Simulation summary

formula; symmetry; system; method; volume [Å³ per atom]; observed
β-SrBr2; Fm-3m; -; DFT-LDA; 31.0; SrBr2 (P4/n): volume 32.22 Å³/atom (diffraction)
ZrOs₂; P6₃/mmc, no. 194; -; DFT (PBEsol); 16.5; volume 16.57 Å³/atom (diffraction)
TiSiSe; P4/nmm, no. 129; -; PET-OMAD-S (machine-learned potential); 15.7; -
Ta2MoN3; P-6m2; -; PET-OMAD-S (machine-learned potential); 10.4; -
rutile germanium dioxide; -; (001) biaxial strain, ε = +0.5%; rigid-ion Morse (force field); 9.5; unstrained GeO2 (P42/mnm): volume 9.26 Å³/atom (diffraction)
AlBNP; P3m1, no. 156; pressurized to 4 GPa; DFT (PBEsol); 11.2; -
B4 magnesium selenide; -; -; optB88-vdW; 27.0; -
IrCu; P-6m2, no. 187; -; PET-OMAD-S (machine-learned potential); 13.0; -
antifluorite sodium telluride; -; -; PBE+D3(BJ); 30.9; volume 32.60 Å³/atom (diffraction)
face-centered cubic hafnium; -; -; DFT (PBE); 22.6; Hf (P63/mmc): volume 22.35 Å³/atom (diffraction)
Na₄I₃Br; Pm-3m, no. 221; -; PET-OMAD-S (machine-learned potential); 31.3; -
B3N2As; I-4m2; -1.6% biaxial strain in the (001) plane; DFT (PBE); 8.1; -